When Ge2SiN4 (Cc) (-3% axial strain in the [010] direction) is calculated with r²SCAN, the computed band gap is 3.21 eV.
We ran PBE on Pt2SiGe (Pmc21) (+1.5% axial strain in the [100] direction) and found that its volume is 16.2 Å³ per atom.
When L12 Ni3Sn (Pm-3m) is calculated with PET-OMat-S (machine-learned potential), the volume is 12.9 Å³ per atom. When it is measured, the volume is 13.03 Å³/atom (diffraction).
We ran MACE-MPA-0 (machine-learned potential) on Ga2B2N3As (P-6m2) (remark: doubtful: it includes the strain energy of another functional's geometry) and found that its formation energy is 0.29 eV per atom.
We ran PET-OMat-S (machine-learned potential) on Co3LiO6 (C2/m) ((001) biaxial strain, ε = +2%) and found that its energy relative to the unstrained cell is 8.257 meV/atom and its mean in-plane stress, positive in tension is 6.432 GPa.
When Al4TeSeS2 (P3m1) is calculated with PBE+D3(BJ), the hole mass (harmonic mean over directions) is 0.302 m_e, the shear modulus (Hill average) is 19.30 GPa, the Young's modulus (Hill average) is 47.93 GPa, the elastic constant C11 is 95.59 GPa and the elastic constant C12 is 25.40 GPa.
When WMgO4 (I41/amd) is calculated with HSE06@PBE, the computed band gap is 6.28 eV. In the lab, WMgO4 (wolframite, monoclinic, P2/c) shows a band gap of 4.06 eV.
We ran MS2 on NbCoO4 (Cmmm) and found that its density of states within about 0.2 eV of the Fermi level is 0.087 states/eV per atom.